DFT-HSE06 predicts that neutral Sb on the Ga site (Sb_Ga) (site 3 of 3) in trigonal ordered Ga0.5Al0.5Sb in #156 (36-atom simulation cell) has a maximum spin magnetic moment on a single atom of 0.000 μB. Measurements on NiCO3 (R-3c) find an ordered moment of 1.9 μB (for Ni, at 4.5 K, by neutron diffraction, on a powder). DFT-r2SCAN gives rhombohedral NiCO3 in #167 a maximum spin magnetic moment on a single atom of 1.681 μB. DFT-r2SCAN predicts that a 2D sheet of CrBr3 has a maximum spin magnetic moment on a single atom of 3.061 μB. vdW-DF predicts that NiFeSb in R3m has a maximum spin magnetic moment on a single atom of 2.974 μB. DFT (LDA) predicts that the (11-20) surface of MnHgSeTe in P3m1 (6.6 Å film) (remark: not the ground state) has a maximum spin magnetic moment on a single atom of 4.726 μB. DFT-PBEsol predicts that Re substituting for Ta in Li2TaNbO6 in R3 (1 in 4) (remark: doubtful) has a maximum spin magnetic moment on a single atom of 1.280 μB. DFT-HSE06 predicts that Sn at the Ga position (Sn_Ga) in tetragonal ordered In0.5Ga0.5Te in #140 (sublattice concentration 1/8) has a maximum spin magnetic moment on a single atom of 0.129 μB. DFT (LDA) gives a 2D sheet of orthorhombic CrSBr in #59 (layer count 2) a maximum spin magnetic moment on a single atom of 2.711 μB. DFT-PBE gives trigonal Al9Sc9SN17 in #157 a maximum spin magnetic moment on a single atom of 0.174 μB. DFT-PBEsol gives N at the O position (N_O) (next to 1 Ti) in tetragonal ordered PbZr0.5Ti0.5O3 in #99 (N doping level: 16.7%) (remark: doubtful) a maximum spin magnetic moment on a single atom of 0.540 μB. Measurements on MnS (α, Fm-3m) find an ordered moment of 5 μB (for Mn, low temperature, neutron diffraction). DFT-PBE gives orthorhombic MnS in #36 a maximum spin magnetic moment on a single atom of 3.856 μB. In experiments on Li2CuW2O8 (P-1), the ordered moment is 0.65 μB (for Cu, 1.5 K, neutron powder diffraction). DFT-PBE predicts that Li2CuW2O8 in P-1 has a maximum spin magnetic moment on a single atom of 0.598 μB. RPBE gives a 2D sheet of BC17 (remark: doubtful: the moment doesn't fit the electron count, so bands are partly filled on this k-mesh) a maximum spin magnetic moment on a single atom of 0.030 μB. PBE+U gives a 2D sheet of orthorhombic MnOF in #62 (layer count 2) a maximum spin magnetic moment on a single atom of 3.853 μB. DFT-r2SCAN predicts that orthorhombic CrYO3(100) (slab thickness = 11.2 Å) (remark: not the ground state) has a maximum spin magnetic moment on a single atom of 2.828 μB. DFT-PBEsol predicts that Cr at the Ta position (Cr_Ta) (site 2 of 2) in trigonal TaSi2C3 in #156 (sublattice concentration 1/8) (remark: doubtful) has a maximum spin magnetic moment on a single atom of 1.224 μB.